First-principles data

r2SCAN run on beta-Ga2O3, (100) surface, 11.9 Å thin film (remark: doubtful: it includes the strain energy of another functional's geometry) finished: surface energy = 0.71 J/m2
PET-OMat-S (machine-learned potential) run on pyrite FeS2 (Pa-3) finished: volume = 13.0 Å³/atom; vs experiment: volume = 13.25 Å³/atom (295 K, diffraction)
PBEsol run on TaNbC2 (C2/m), (010) surface, 7.9 Å thin film finished: density of states within about 0.2 eV of the Fermi level = 0.514 states/eV per atom
r2SCAN run on BiCuSeO (P4/nmm) finished: energy of formation = -0.74 eV/atom
PET-OMat-S (machine-learned potential) run on Fe (Fm-3m) finished: longitudinal speed of sound in a polycrystal = 5.190 km/s, transverse speed of sound in a polycrystal = 3.336 km/s, elastic Debye temperature = 500.8 K; vs experiment: Fe (Im-3m): longitudinal speed of sound = 5960 m/s; Fe (α, Im-3m): transverse speed of sound = 3.24 km/s (298 K), Debye temperature = 467 K (bulk)
PBEsol run on HfMoN2 (P-6m2), (11-20) surface, 4.5 Å thin film finished: work function = 3.76 eV
PBE run on alpha-Ti (P63/mmc), (0001) surface, 6.8 Å film finished: density of states within about 0.2 eV of the Fermi level = 1.972 states/eV per atom
vdW-DF-C09 run on ZrTiO4 (P21), (001) surface, 5.1 Å thin film finished: ionization energy = 4.40 eV